Simulation summary

orthorhombic Sn4S3Se (#38), at 3 GPa / rev-vdW-DF2 (remark: doubtful: the gap is so narrow that the bands may be crossed or inverted) / calculated direct gap Eg,dir: 0.373 eV [experimental value: SnS0.75Se0.25 (alloy, orthorhombic, Pnma): smallest direct gap = 1.2 eV (film, UV-Vis transmission)]